Simulation summary

When As substituting for In in YInO3 [P63cm] (1 in 6) is calculated with HSE06, the computed largest energy gap near the Fermi level is 2.556 eV and the computed E_LUMO − E_HOMO is 2.556 eV. As measured, undoped YInO3 (P63cm) has a band gap of 3.8 eV (powder, diffuse reflectance edge).